Calculated properties

tetragonal AsGaHf2Te2 (P-4m2)
functional: r2SCAN
phonon-limited resistivity at 300 K along the best direction in r2SCAN: 51.46 μΩ cm
ratio of the highest to the lowest resistivity by direction in r2SCAN: 2.39
phonon-limited resistivity at 77 K by Ziman's formula in r2SCAN: 10.74 μΩ cm
rise of the phonon-limited resistivity with temperature at 300 K in r2SCAN: 0.356 % per K
Drude lifetime of the electrons at 300 K in r2SCAN: 34.0 fs
plasma energy in r2SCAN: 1.50 eV

cubic Y-Pd-Sn compound YPd2Sn (Fm-3m)
functional: r2SCAN
phonon-limited resistivity at 300 K along the best direction in r2SCAN: 100.78 μΩ cm
ratio of the highest to the lowest resistivity by direction in r2SCAN: 1
phonon-limited resistivity at 77 K by Ziman's formula in r2SCAN: 24.66 μΩ cm
rise of the phonon-limited resistivity with temperature at 300 K in r2SCAN: 0.336 % per K
Drude lifetime of the electrons at 300 K in r2SCAN: 2.3 fs
plasma energy in r2SCAN: 4.56 eV

tetragonal RbRu2P2 (rubidium ruthenium phosphide) (I4/mmm)
functional: r2SCAN
phonon-limited resistivity at 300 K along the best direction in r2SCAN: 16.37 μΩ cm
ratio of the highest to the lowest resistivity by direction in r2SCAN: 6.19
phonon-limited resistivity at 77 K by Ziman's formula in r2SCAN: 2.36 μΩ cm
rise of the phonon-limited resistivity with temperature at 300 K in r2SCAN: 0.406 % per K
Drude lifetime of the electrons at 300 K: 20.0 fs
plasma energy in r2SCAN: 3.28 eV

hexagonal Sc2SnC (scandium tin carbide) (P6_3/mmc)
functional: r2SCAN
phonon-limited resistivity at 300 K along the best direction in r2SCAN: 24.76 μΩ cm
ratio of the highest to the lowest resistivity by direction in r2SCAN: 10.05
phonon-limited resistivity at 77 K by Ziman's formula: 6.91 μΩ cm
rise of the phonon-limited resistivity with temperature at 300 K in r2SCAN: 0.36 % per K
Drude lifetime of the electrons at 300 K in r2SCAN: 6.3 fs
plasma energy in r2SCAN: 4.68 eV

C49 TiSi2 (Cmcm)
functional: r2SCAN
phonon-limited resistivity at 300 K along the best direction in r2SCAN: 13.06 μΩ cm
ratio of the highest to the lowest resistivity by direction in r2SCAN: 2.86
phonon-limited resistivity at 77 K by Ziman's formula: 1.02 μΩ cm
rise of the phonon-limited resistivity with temperature at 300 K in r2SCAN: 0.438 % per K
Drude lifetime of the electrons at 300 K in r2SCAN: 26.0 fs
plasma energy in r2SCAN: 3.32 eV
lab value: TiSi2 (Fddd): plasma energy = 4.2 eV (Drude fit to optical constants)

NbP (P-6m2)
functional: r2SCAN
phonon-limited resistivity at 300 K along the best direction in r2SCAN: 14.54 μΩ cm
ratio of the highest to the lowest resistivity by direction in r2SCAN: 2.2
phonon-limited resistivity at 77 K by Ziman's formula in r2SCAN: 1.82 μΩ cm
rise of the phonon-limited resistivity with temperature at 300 K: 0.42 % per K
Drude lifetime of the electrons at 300 K in r2SCAN: 44.5 fs
plasma energy in r2SCAN: 2.19 eV

NiAs-type titanium arsenide
functional: r2SCAN
phonon-limited resistivity at 300 K along the best direction in r2SCAN: 20.61 μΩ cm
ratio of the highest to the lowest resistivity by direction in r2SCAN: 2.32
phonon-limited resistivity at 77 K by Ziman's formula in r2SCAN: 4.01 μΩ cm
rise of the phonon-limited resistivity with temperature at 300 K in r2SCAN: 0.38 % per K
Drude lifetime of the electrons at 300 K: 12.2 fs
plasma energy in r2SCAN: 3.48 eV

cubic YNiH3 (yttrium nickel hydride) (Pm-3m)
functional: r2SCAN
phonon-limited resistivity at 300 K along the best direction in r2SCAN: 61.21 μΩ cm
ratio of the highest to the lowest resistivity by direction in r2SCAN: 1
phonon-limited resistivity at 77 K by Ziman's formula in r2SCAN: 10.56 μΩ cm
rise of the phonon-limited resistivity with temperature at 300 K in r2SCAN: 0.41 % per K
Drude lifetime of the electrons at 300 K in r2SCAN: 19.9 fs
plasma energy in r2SCAN: 2.00 eV

MgPd2In (Fm-3m)
functional: r2SCAN
phonon-limited resistivity at 300 K along the best direction in r2SCAN: 6.18 μΩ cm
ratio of the highest to the lowest resistivity by direction in r2SCAN: 1
phonon-limited resistivity at 77 K by Ziman's formula: 1.27 μΩ cm
rise of the phonon-limited resistivity with temperature at 300 K in r2SCAN: 0.346 % per K
Drude lifetime of the electrons at 300 K in r2SCAN: 12.4 fs
plasma energy in r2SCAN: 8.00 eV